Formula; Space group; System; Method; Remark; Result; measured
Li₅NCl₂; R3̄m, #166; substitutional C on the N site (C(N)), 1 out of 4; PBEsol; doubtful; total spin magnetic moment of the cell 1 Bohr magnetons; -
(101̄0) AlNiY surface; P6̄2m, #189; film thickness 6.0 Å; WC; doubtful: it includes the strain energy of another functional's geometry; surface energy σ 1.77 J m-2; -
vacancy-ordered double perovskite rubidium hexachlorotitanate(IV); Fm3̄m, #225; (111) slab, film thickness 5.9 Å; PET-OMat-S (machine-learned potential); -; surface energy σ 0.05 J m-2; -
(101̄0) CrGeTe₂ surface; P3̄m1, #164; film thickness 14.4 Å; LDA; -; E_vac − EF 4.55 eV; -
3C-germanium carbide; -; substitutional Ga on the C site (Ga(C)), 1 out of 16; PBEsol; -; "calculated widest band gap in the vicinity of the Fermi level 0.717 eV; calculated gap between the highest occupied and lowest unoccupied levels 0.000 eV"; -
ZrCl₃ (zirconium(III) chloride); P6₃/mcm, #193; -; PBE+D3(BJ); -; "unit cell dimension a 6.308 Å; lattice constant c 5.997 Å"; a = 6.383, c = 6.139 Å
InBi₂SbTe₆; Pm, #6; freestanding sheet, 2 monolayers; PBE+D3; doubtful; IP 5.13 eV; -
Al₆Ni₂IrRu₃; P4mm, #99; neutral Al-site vacancy (V(Al)) (next to 6 Al, 2 Ir, 2 Ni and 4 Ru), 24 atoms per supercell; PBE; -; N(E) within ~0.4 eV of EF 0.519 states/eV per atom; -